Simulation summary

When B1 Ga2 N4 Sc1 [R3m] is calculated with r²SCAN, the volume is 10.8 Å3/atom. We ran r2SCAN+D4 on boron monosulfide [Fmm2] and found that its volume is 13.9 Å3/atom. When Nb2 Se8 Ti1 W1 [Pmm2] is calculated with BEEF-vdW, the volume is 23.7 Å3/atom. We ran PBEsol on SnC9Si2 [P-4m2] and found that its volume is 8.6 Å3/atom. In experiments on La2Si2O7 (P-1), the volume is 13.17 Å³/atom (diffraction). We ran r²SCAN on lanthanum disilicate [C2/m] and found that its volume is 14.7 Å3/atom. We ran PBEsol on Se4 W1 Zn1 [P2/c] and found that its volume is 21.9 Å3/atom. When Hf4 Ru3 Zn1 [P4/mmm] (at 8 GPa) is calculated with HSE06, the volume is 16.5 Å3/atom. When Ag2 Li7 Mg5 Ni4 [Cm] (+0.5% biaxial strain in the (001) plane) is calculated with PET-OMAD-S (machine-learned potential), the volume is 14.9 Å3/atom. We ran r²SCAN on C6 Hf1 Mo2 Ta4 Zr1 [Pm] (+0.75% biaxial strain in the (010) plane) and found that its volume is 12.6 Å3/atom. Experiment gives Au1 K1 Se2 (P4/mbm) a volume of 27.16 Å³/atom (diffraction). We ran r²SCAN on Au1 K1 Se2 [P4/mbm] and found that its volume is 27.9 Å3/atom. We ran HSE06 on ScPdAs2 [P4/nmm] and found that its volume is 17.6 Å3/atom. In experiments on TaCr2 (P63/mmc), the volume is 14.11 Å³/atom (diffraction). When C14 TaCr2 is calculated with r²SCAN, the volume is 13.7 Å3/atom.